compound & symmetry & system & lab value & theory & remark & result \\
\hline
Pb2ZrTiO6 & R3m & - & - & DFT (PBE) & - & unit cell dimension a 5.777 angstrom; lattice constant c 14.40 angstrom; ρ 7.778 g/cm^3; nearest-neighbor distance averaged over all atoms 2.063 angstrom; minimum Pb–neighbor distance d$_{min}$ 2.466 angstrom \\
LaNi$_2$Si$_2$ & I4/mmm & - & - & MACE-MPA-0 (machine-learned potential) & - & volume 16.5 Å3/atom \\
1T-SnSe2 & P-3m1 & +1.5% uniaxial strain along [11-20] & - & PET-OMat-S+D3(BJ) (machine-learned potential) & without LO-TO splitting & maximum zone-center phonon frequency (no LO-TO splitting) 235 cm-1 \\
HfAuGe & P$\bar{6}$2m & 2 GPa & - & AM05 & - & density of electronic states g(E) within roughly 0.2 eV on either side of the Fermi level 0.595 states/eV per atom \\
Cd$_2$InGa$_3$O$_8$ & R$\bar{3}$m & (0001) in-plane biaxial strain of +1.2% & - & DFT (PBEsol) & - & strain energy per atom 2.609 meV atom⁻¹; avg. in-plane stress (+ = tension) 3.099 GPa \\
CaRuO$_2$Se & P4/mmm & 10 GPa & - & DFT (PBE) & doubtful & magnetic moment 0.09 Bohr magnetons per atom \\
2H-SiGe & - & -2% [1$\bar{1}$00] uniaxial strain & - & Tersoff (force field) & - & volume 21.0 Å3/atom \\
α-sodium aluminate & - & -1% [1$\bar{1}$00] uniaxial strain & unstrained NaAlO2 (Pna21): refractive index = 1.566 (at 589 nm) & DFT (PBE) & - & minimum optical phonon frequency ω$_{min}$ at the Γ point (imaginary modes negative) 190.4 cm-1; average high-frequency dielectric constant 2.964; isotropically averaged refractive index n(λ → ∞) 1.722 \\
KLuS2 & R-3m & +3% biaxial strain in the (10-10) plane & KLuS2 (R-3m): optical gap = 4.03 eV (at room temperature, by photoluminescence excitation, on Eu-doped single-crystalline platelets) & HSE06@PBE & - & computed E$_g$ 3.32 eV \\
h-magnesium oxide & P6$_3$/mmc & 16 GPa & MgO (phase not stated) at ambient pressure: band gap = 7.8 eV (bulk value, approximate) & DFT (r2SCAN) & - & computed E$_g$ 4.62 eV \\
AgWP$_2$Se$_6$ & C2 & - & - & DFT (LDA) & - & computed E$_g$ 0.00 eV \\
SnBi & I$\bar{4}$m2 & (100) in-plane biaxial strain of +2.4% & - & DFT (PBEsol) & - & lattice constant c 3.314 angstrom; ρ 9.018 g/cm^3; nearest-neighbor distance averaged over all atoms 3.144 angstrom; min. Bi–1NN distance 3.144 angstrom; distance from bismuth to the furthest atom in its first coordination sphere 3.314 angstrom; ε$_{zz}$ (z normal to the (100) plane) -3.997 % \\
Si$_5$GeN$_8$ & Pm & - & - & HSE06@PBE & - & computed E$_g$ 5.45 eV \\
GaVS$_2$Se$_2$ & Pm & - & - & r2SCAN+rVV10 & doubtful: it includes the strain energy of another functional's geometry & formation enthalpy -0.64 eV atom⁻¹ \\
zirconium nitride (ZrN) & P6$_3$/mmc & +1% [0001] uniaxial strain & unstrained ZrN (Fm-3m): volume = 11.99 Å³/atom (diffraction) & DFT (r2SCAN) & - & volume 12.1 Å3/atom \\
SrCu2O2 & I41/amd & +1.6% biaxial strain in the (001) plane & - & DFT (PBE) & without LO-TO splitting & maximum zone-center phonon frequency (no LO-TO splitting) 578 cm-1 \\
Ga$_2$Al$_2$PAs$_3$ & P$\bar{4}$m2 & - & - & HSE06@PBE & - & computed E$_g$ 1.89 eV \\
In$_2$B$_5$P$_7$ & R3m & - & - & DFT (PBE) & - & volume 15.5 Å3/atom \\
SnSi$_3$Ge$_4$ & Cm & +1.5% biaxial (100) strain at constant perpendicular cell length & - & DFT (r2SCAN) & - & density of electronic states g(E) within roughly 0.2 eV on either side of the Fermi level 0.018 states/eV per atom; strain energy per atom 5.922 meV atom⁻¹; avg. in-plane stress (+ = tension) 2.664 GPa \\
Ga2InN3 & R3 & +1.6% uniaxial strain along [0001] & - & DFT (PBEsol) & - & electron effective mass m* 0.09 mₑ \\
copper (Cu) & Fm$\bar{3}$m & - & shear modulus = 48.3 GPa (fcc), Young's modulus = 125 GPa (fcc), C11 = 168 GPa (single crystal, 300 K), C12 = 122 GPa (cubic, 298 K) & DFT (PBEsol) & - & density of electronic states g(E) within roughly 0.2 eV on either side of the Fermi level 0.297 states/eV per atom; mean Fermi speed 10.96 10⁵ m/s; polycrystalline shear modulus in the Voigt-Reuss-Hill approximation 59.26 GPa; polycrystalline Young's modulus (Hill) 159.1 GPa; elastic stiffness constant C$_{11}$ 208.4 GPa; elastic stiffness constant C$_{12}$ 148.2 GPa \\
BaPbTiSnO6 & F-43m & -2.4% uniaxial strain along [001] & - & mBJ & - & computed lowest direct bandgap 3.214 eV \\
Co3PdB2 & Fmm2 & - & - & DFT (r2SCAN) & - & computed E$_g$ 0.00 eV \\
nickel monosilicide (NiSi) & Pmmn & - & bulk modulus = 162 GPa (powder, 300 K, diamond anvil cell XRD to 44 GPa) & DFT (PBEsol) & - & bulk modulus 188 GPa \\